formula; space group; system; lab value; theory; result
orthorhombic Li₄CuNF₂; Immm; -; -; LDA; hole mass (harmonic mean over directions) 0.891 m_e
orthorhombic InAl₂P₃; Imm2; at 4 gigapascals; -; r2SCAN; "lowest optical phonon at the zone centre (negative if imaginary) 91.54 cm⁻¹; mean lattice thermal conductivity at 300 K 36.20 W/(m K); mean lattice thermal conductivity at 300 K with a single isotope of each element 36.29 W/(m K)"
rhombohedral PtTe; R3̄m; -; volume = 22.65 Å³/atom (diffraction); r2SCAN+D3(BJ); volume 22.8 Å³ per atom
tetragonal Hf₂AgCu; P4mm; -; -; PET-MAD-S 1.6 (machine-learned potential); volume 18.0 Å³ per atom
tetragonal MgTaCo₂; P4/mmm; +0.8% (001) biaxial strain; -; PBEsol+DMFT; calculated band gap 0.00 eV
orthorhombic ordered In₀.₂₅Ga₀.₅Al₀.₂₅As; Pmm2; -; -; r2SCAN; volume 24.1 Å³ per atom
orthorhombic gadolinium scandium oxide (GdScO₃); Pnma; uniaxial strain ε = -2% along [001]; -; rigid-ion Morse (force field); lowest optical phonon at the zone centre (negative if imaginary) 69.77 cm⁻¹
tetragonal titanium diantimonide (TiSb₂); P4/nmm; -; -; PBEsol; resistivity at 300 K 63.9 μΩ cm